Simulation summary

Within PBE+U, BaCaTi₂O₆ (Amm2, orthorhombic) (constrained to the BaSrTi₂O₆ lattice) is found to have a directionally averaged hole effective mass (harmonic mean) of 1.264 m_0.
Sr₄Mg₃FeF₁₆ (Cm, monoclinic) was studied in r²SCAN, where its largest single-site spin moment (m_max) equals 3.700 Bohr magnetons.
Within RPBE, a two-dimensional structure of Zr₂N₂ClBr (remark: doubtful) is found to have a valence band maximum below the vacuum level of 6.66 eV.
Within GGA-PBEsol, NbMoN2 (P-6m2) (-1% biaxial strain in the (0001) plane) is found to have a DOS within ~0.2 eV of EF of 0.447 states/eV per atom, an average electron speed at the Fermi level of 4.003 10⁵ m/s, an E_strained − E_unstrained of 4.636 meV per atom and an average in-plane stress (σxx + σyy)/2 (tensile > 0) of -7.069 GPa.
Experimentally, Ca2Nb2O7 (phase not stated) has a band gap of 4.3 eV (powder). pyrochlore calcium pyroniobate was studied in GGA-PBE, where its calculated electronic band gap equals 1.67 eV.
Experimentally, ZnIn2Te4 (I-4) has a band gap of 1.4 eV (roughly, a direct gap, at an unstated temperature, by optical absorption). Within HSE, ZnIn₂Te₄ (zinc indium telluride) (I4̄, tetragonal) is found to have a calculated electronic band gap of 1.64 eV.
Within rev-vdW-DF2, AgBiNF (P3m1, trigonal) is found to have an effective mass of electrons of 0.71 m_0.
Within PET-OMat-S (machine-learned potential), In3NPAs (P3m1) (-0.75% uniaxial strain along [0001]) is found to have an E_strained − E_unstrained of 0.381 meV per atom and a stress along the uniaxial loading direction (positive for tension) of -0.720 GPa.
Experiment gives unstrained SiC (phase not stated) a band gap of 3.3 eV. Within DFT-LDA, SiC (silicon carbide) (P3m1, trigonal) (shear strain of +3.38% between the [0001] and [11̄00] directions) is found to have a calculated electronic band gap of 1.51 eV.
NbMo2WSe8 (Pmm2) (-1.5% biaxial strain in the (010) plane) was studied in r2SCAN+D3(BJ), where its DOS within ~0.4 eV of EF equals 0.313 states/eV per atom, its E_strained − E_unstrained equals 6.524 meV per atom and its average in-plane stress (σxx + σyy)/2 (tensile > 0) equals -3.482 GPa.
Within revPBE+D3(BJ), ordered GaSe₀.₂₅S₀.₇₅ (P3m1, trigonal) is found to have a calculated electronic band gap of 1.36 eV.
CoNi4Si10 (I4/m) (+2% biaxial strain in the (001) plane) was studied in r²SCAN, where its DOS within ~0.4 eV of EF equals 0.203 states/eV per atom and its average in-plane stress (σxx + σyy)/2 (tensile > 0) equals 4.048 GPa.
SnNiBO4 (Cmce) was studied in r²SCAN, where its net spin moment equals 0.00 μB per atom.
ordered TaAs₀.₅P₀.₅ (Imm2, orthorhombic) ((001)-plane biaxial strain: -3%) was studied in WC, where its DOS within ~0.2 eV of EF equals 0.131 states/eV per atom.
In experiments on SnO2 (P42/mnm), the volume is 11.97 Å³/atom (diffraction). Within GGA-PBEsol, SnO2 (P6222) is found to have a mean atomic volume of 22.7 Å³ per atom.
Within GGA-PBEsol, TiSnO₄ (Pnc2, orthorhombic) (uniaxial strain ∥ [010]: -2.4%, transverse dimensions constant) is found to have a directionally averaged hole effective mass (harmonic mean) of 1.554 m_0, an E_strained − E_unstrained of 5.553 meV per atom and a stress along the uniaxial loading direction (positive for tension) of -6.627 GPa.
Sr2HfZrO6 (P4/mmm) was studied in GGA-PBE, where its effective mass of electrons equals 0.49 m_0.
Cu₄MgSn (P6̄m2, hexagonal) (under 10 GPa pressure) was studied in GGA-PBEsol, where its lattice parameter a equals 4.245 Å, its lattice parameter c equals 5.089 Å, its theoretical density equals 8.306 g/cc, its average nearest-neighbor distance equals 2.459 Å and its ⟨d⟩ from the Sn site to its 11 NNs equals 2.646 Å.
Within r2SCAN+rVV10, HfSi₄C₃Ge₂ (R3m, rhombohedral) is found to have a DOS within ~0.2 eV of EF of 0.234 states/eV per atom.
Within GGA-PBEsol, a two-dimensional structure of MoS₂ (molybdenum disulphide) (uniaxial ΔL/L0 = -1.6% along the in-plane direction orthogonal to a shortest lattice vector) is found to have an electron affinity (EA) of 4.02 eV.
In experiments on CoSi2 (Fm-3m), the formation enthalpy is -24.6 kcal/mol (298 K). Within DFT-LDA, CoSi2 (I4/mmm) is found to have an enthalpy of formation of -0.24 eV atom⁻¹.
Within GFN1-xTB (tight binding), ordered Hf₀.₂₅Ti₀.₇₅N (P4/mmm, tetragonal) (biaxially strained by +1% in the (001) plane, cell otherwise fixed) is found to have an E_strained − E_unstrained of 3.431 meV per atom and an average in-plane stress (σxx + σyy)/2 (tensile > 0) of 5.128 GPa.
Within GGA-PBEsol, Ta₂CuNiAl₈ (P4/mmm, tetragonal) is found to have a DOS within ~0.4 eV of EF of 0.490 states/eV per atom.
Rb₂LiFe₃F₁₂ (C2/m, monoclinic) was studied in PBE+U, where its net spin moment equals 0.28 μB per atom.
AlB2-type ThNi₂ was studied in GGA-PBEsol, where its enthalpy of formation equals -0.41 eV atom⁻¹.
A two-dimensional structure of TaPbPCl was studied in r²SCAN, where its calculated electronic band gap equals 0.00 eV.
Within GFN1-xTB (tight binding), ordered Ge₀.₂₅Si₀.₇₅ (R3m, rhombohedral) ((0001)-plane biaxial strain: +0.75%) is found to have a mean atomic volume of 22.8 Å³ per atom.
Within GGA-PBEsol, NiAgCu₂ (P2₁/m, monoclinic) ((010)-plane biaxial strain: -2%) is found to have a longest Ag–neighbour distance in the first coordination sphere of 2.699 Å and an out-of-plane strain normal to (010) of 2.292 %.
ZrTa₂C₃ (C2/m, monoclinic) (Immm ordering) was studied in DFT-LDA, where its mean atomic volume equals 11.3 Å³ per atom.
Ag₃SCl (R3, rhombohedral) was studied in HSE06@PBE, where its calculated electronic band gap equals 1.58 eV.
RuWO₅ (Amm2, orthorhombic) (biaxially strained by +1.5% in the (100) plane, cell otherwise fixed) was studied in GGA-PBEsol, where its electronic density of states at the Fermi level N(EF) equals 0.228 states/eV per atom and its average in-plane stress (σxx + σyy)/2 (tensile > 0) equals 7.316 GPa.
ScIn₂GaO₆ (R3, rhombohedral) was studied in GGA-PBE, where its Hill shear modulus equals 66.05 GPa, its Hill Young's modulus EH equals 174.7 GPa, its elastic stiffness constant C11 equals 280.6 GPa, its elastic stiffness constant C12 equals 144.3 GPa and its elastic stiffness constant C13 equals 104.7 GPa.